Calculated properties

With PBEsol, we obtain for V_O⁰ (next to 1 Ge, 1 Si and 1 Sn) in orthorhombic GeO₈Si₂Sn in Cmm2, No. 35 (supercell size: 24 atoms) an average outward movement of the atoms coordinating the defect site of -0.085 angstrom and a maximum host-atom displacement Δr_max of 0.431 angstrom.
Calculations on YSc3AlGaN6 in C2 with PBE yield an E_form of -1.30 eV atom⁻¹.
With PBE, we obtain for tetragonal EuO₂Sr(110) in P4/mmm, No. 123 (d_slab = 5.1 Å) an average nearest-neighbor distance of 2.389 angstrom, a slab thickness between the outermost nuclei of 2.642 angstrom and a minimum atomic pair distance r_min of 2.307 angstrom.
With PBE, we obtain for fcc titanium(001) (d_slab = 10.3 Å) an average nearest-neighbor distance of 2.802 angstrom, a slab thickness between the outermost nuclei of 7.981 angstrom and a minimum atomic pair distance r_min of 2.777 angstrom.
With LDA, we obtain for a two-dimensional structure of trigonal SSeTi in P3̄m1, No. 164 (1-layer slab) (remark: doubtful: the reference from which the result counts may be unsound) an ionization energy of 6.36 eV.
Calculations on V_W⁰ (site 2 of 3) in monoclinic GeSi₇TaW₃ in Cm, No. 8 (36-atom simulation cell, with respect to the elemental phases) with SevenNet-l3i5 (machine-learned potential) yield a formation energy E_f of 2.97 eV.
With r2SCAN, we obtain for In substituting for Mg (next to 10 Mg and 2 Sb) in Mg6CuSb in Amm2 (4.17% In) a lattice parameter a of 4.921 angstrom, a length of lattice vector b of 6.206 angstrom, a cell parameter along the c axis of 11.15 angstrom, an average of the 12 shortest interatomic distances from the doping site of 3.126 angstrom and a change in cell volume per atom of 0.045 %.
With WC, we obtain for rhombohedral AlGaO₃(0001) in R3̄, No. 148 (d_slab = 17.9 Å) (remark: doubtful: it includes the strain energy of another functional's geometry) a surface formation energy of 1.17 J m⁻².
With PBEsol, we obtain for a neutral N interstitial in Mg4HfN4 in P-43m (36-atom cell) a net spin magnetisation per cell of 1 Bohr magnetons and a highest spin moment of any atom of 0.300 Bohr magnetons.
Calculations on monoclinic Cd₂GaIn₃S₈ in C2, No. 5 with PBEsol yield an electron effective mass m* of 0.18 m0.
Calculations on trigonal Al₂AsSb in P3m1, No. 156 with PBE yield a compression modulus of 56 GPa.
With PBEsol, we obtain for a sheet of MoTe2 a lattice parameter a of 3.484 angstrom and a thickness t measured between outermost atomic centres of 3.604 angstrom.
Calculations on tetragonal yttrium oxychloride with MACE-MPA-0 (machine-learned potential) yield a volume of 16.9 A^3/atom. As measured, it has a volume of 16.75 Å³/atom (diffraction).
Calculations on Ge_Al (next to 6 Al, 4 Cu and 4 Ru) in monoclinic Al₅Cu₃Ru₂ in C2/m, No. 12 (20% Ge-doped) with PBEsol yield a lattice parameter a of 12.65 angstrom, a length of lattice vector b of 4.205 angstrom, a cell parameter along the c axis of 5.085 angstrom, an average of the 14 shortest interatomic distances from the doping site of 2.744 angstrom and a change in cell volume per atom of 0.461 %.
With MEAM (force field), we obtain for dhcp aluminum a volume of 16.6 A^3/atom. When Al (Fm-3m) is measured, the volume is 16.41 Å³/atom (diffraction).
Calculations on Ag_Pb⁰ in trigonal Ag₅O₆Pb₂ in P3̄1m, No. 162 (supercell size: 26 atoms) with PBE yield an average outward movement of the atoms coordinating the defect site of 0.028 angstrom and a maximum host-atom displacement Δr_max of 0.366 angstrom.